Simulation summary

| formula | symmetry | system | method | remark | cell volume per atom [A^3/atom] | measured |
|---|---|---|---|---|---|---|
| BaSrHf3Se8 | Cm | - | r2SCAN+D3(BJ) | - | 29.4 | - |
| Cu2ZnSiSe2Te2 | #42 | +1% uniaxial strain parallel to [001] | r2SCAN | - | 23.9 | - |
| CaIn2TiO6 | #146 | at 9 gigapascals | PBEsol | - | 11.7 | - |
| KNa2PO3S | #8 | biaxially strained by -1% in the (001) plane | MACE-MPA-0 (machine-learned potential) | - | 17.0 | - |
| CuAl2Se3Cl | #8 | - | r2SCAN | - | 24.1 | - |
| MgPtZnIn | #216 | - | PET-OMAD-S (machine-learned potential) | - | 16.8 | - |
| Zr3N4 | R-3m | - | r2SCAN | - | 12.3 | Zr3N4 (I-43d): volume 10.94 Å³/atom (diffraction) |
| 10H-SiC | #156 | - | LDA | - | 10.2 | volume 10.34 Å³/atom (diffraction) |
| MoRu2Zn | #225 | at 10 gigapascals | HSE06 | - | 13.4 | - |
| Lu10CuAu | #139 | - | HSE06 | - | 27.8 | - |
| Na2MgGeSe4 | #82 | at 1 gigapascals | optB86b-vdW | doubtful: it relaxed to a cell whose proportions differ from the given one's by over 8% | 25.7 | - |
| ZrCu3 | P63/mmc | - | HSE06 | - | 14.8 | - |
| SrMgPdGe2 | #119 | - | HSE06 | - | 20.8 | - |
| Si5C | P-6m2 | - | MEAM (force field) | - | 16.6 | - |
| ZrIrZnIn | #216 | - | PBEsol | - | 17.0 | - |
| CaLaAlSi | #38 | - | HSE06 | - | 26.8 | - |
| BeZnSTe | R3m | -0.8% uniaxial strain along [0001] | mBEEF | - | 21.2 | - |
| RhAl5 | #189 | - | MS1 | - | 15.1 | - |
| MgTiIrGa | F-43m | +1% uniaxial strain along [111] | PBEsol | - | 14.8 | - |
| ordered LaSe0.25S0.75At | #8 | - | rVV10 | - | 37.4 | - |
| BaPtTeO6 | #149 | - | PET-OMat-S (machine-learned potential) | - | 16.0 | - |
| ordered MgS0.5Se0.5 | #166 | - | PBEsol | - | 18.8 | - |
| MoNiAl | #187 | - | PBEsol | - | 13.3 | - |
| NbSi4C5 | #156 | - | r2SCAN | - | 11.1 | - |